HSE06 gives ZnGePAs (space group Cc) a theoretical band gap of 1.62 eV. rMS-RPBEl gives the Mg2Rh2Al (1 0 0) surface (space group P4/mbm, No. 127) (6.3 Å thick film) a work function of 3.63 eV. When YbAu2 (I4/mmm) is measured, the volume is 19.54 Å³/atom (diffraction). r²SCAN predicts that YbAu2 (space group I4/mmm, No. 139) (remark: doubtful) has a volume of 20.8 Å³/atom. MN15-L gives SrAlSi2 (space group P-3m1, No. 164) a density of states within about 0.4 eV of the Fermi level of 0.168 states/eV per atom. r²SCAN predicts that Ti2CrRh (space group P4/mmm, No. 123) has a density of states within about 0.2 eV of the Fermi level of 0.770 states/eV per atom and a mean Fermi velocity of 3.282 10⁵ m/s. r²SCAN predicts that SrLa3Zn2 (space group P4/mmm) has a lattice constant a of 3.852 Å, a lattice constant c of 13.37 Å, a density of 5.316 g/cm³, a mean distance to the nearest neighbour of 3.313 Å and a shortest distance between two atoms of 3.191 Å. r²SCAN predicts that the (010) surface of Ag2HgGeS3Se (space group Cm) (15.9 Å film) has a surface energy of 0.32 J/m2. r²SCAN gives the (11-20) surface of B3P2As (space group P3m1) (4.9 Å film) a surface energy of 1.90 J/m2. GGA-PBEsol predicts that the TiNbCAs (11-20) surface (space group P-3m1, No. 164) (8.1 Å thick film) has a surface energy of 2.52 J/m2. WC predicts that the point defect Os_{Ru} in Ta2RuNiSn2 (space group I-42d, No. 122) (1/4 substitution) has a theoretical widest gap near the Fermi level of 0.301 eV and a theoretical gap between filled and empty levels of 0.301 eV. HSE06 predicts that a neutral B interstitial in CoAl11 (space group P-3m1) (48-atom cell, Co-rich) (remark: doubtful: it includes the strain energy of another functional's geometry) has a formation energy of 1.08 eV. HSE06 predicts that SrZn3 (space group C2/m, No. 12) has a density of states within about 0.4 eV of the Fermi level of 0.406 states/eV per atom. GGA-PBEsol gives Ni6Fe4CoPt (space group P1, No. 1) a density of states within about 0.4 eV of the Fermi level of 1.040 states/eV per atom, a spin polarisation near the Fermi level of -50.41 %, a largest spin moment on one atom of 2.652 μB and an energy of mixing from Ni3Fe2Co and Ni3Fe2Pt in the Cm structure of 4.877 meV/atom. HSE06 predicts that Ge substituting for Ga in Sr2RuGa6 (space group P-3) (1 in 18) has a density of states within about 0.4 eV of the Fermi level of 0.318 states/eV per atom. PBEsol+DMFT predicts that the Cu2RhSe4 (0 0 1) surface (space group P2/m, No. 10) (5.7 Å thick film) has a largest lasting moment of a d shell in the paramagnet of 0.037 μB, a largest instantaneous moment of a d shell of 1.193 μB and a mass enhancement of the quasiparticles of 1.018. SG4 predicts that a (010)-oriented film of NiCu2Al2 (~7 Å slab cut parallel to {001} of the tetragonal parent structure, with Ga occupying the outermost Al sites) has a work function of 4.43 eV.